## Cs2Ag2SeTe [P4mm, No. 99]
SevenNet-0 (machine-learned potential) results
ΔHf: -0.67 eV atom⁻¹

## Tl3NbO4 [Imm2, No. 44]
GGA-PBEsol results
directionally averaged hole effective mass (harmonic mean): 0.911 m_e
G_VRH: 10.82 GPa
Young's modulus (Voigt–Reuss–Hill average): 27.76 GPa
νH: 0.283
longitudinal wave speed cL in a polycrystal: 2.160 km/s

## Ba2Sn3O8 [C2/m]
PBEsol+D3 results
volume per atom: 16.2 A^3/atom

## WMo2 [Cmmm, No. 65]
GGA-PBEsol results
room-temperature resistivity: 6.0 μΩ-cm

## A15 V3Ga, (001) in-plane biaxial strain of -1.5%
DFT-LDA results
DOS near EF (about ±0.2 eV): 1.581 states/eV per atom
strain energy: 1.835 meV per atom
average in-plane stress (σxx + σyy)/2 (tensile > 0): -2.019 GPa

## Sr2CdO3 [Imm2, No. 44], +2.4% biaxial strain in (001), no Poisson relaxation
AM05 results
strain energy: 12.33 meV per atom
average in-plane stress (σxx + σyy)/2 (tensile > 0): 4.812 GPa

## LiScC [F-43m, No. 216], uniaxially strained by +2% along [111], zero transverse strain
GGA-PBEsol results
strain energy: 2.294 meV per atom
stress along the uniaxial loading direction (positive for tension): 3.319 GPa

## CaMg3Se4 [Cm, No. 8]
r²SCAN+D3(BJ) results
calculated minimum direct band gap: 3.245 eV

## BaAlGaO4 [Cc]
HSE results
longitudinal wave speed cL in a polycrystal: 5.435 km/s
polycrystalline shear wave velocity: 2.903 km/s
Debye temperature from elastic constants: 388.4 K

## FeB-type MnB, (100) in-plane biaxial strain of -1%
r²SCAN results
volume per atom: 8.2 A^3/atom
measured: unstrained MnB (Pnma): volume = 8.59 Å³/atom (300 K, diffraction)

## ScZr2Al [P4/mmm, No. 123]
DFT-LDA results
remark: doubtful
average band velocity magnitude at EF: 2.245 10⁵ m/s

## BeZn3Te4 [R3m]
r²SCAN+rVV10 results
volume per atom: 26.7 A^3/atom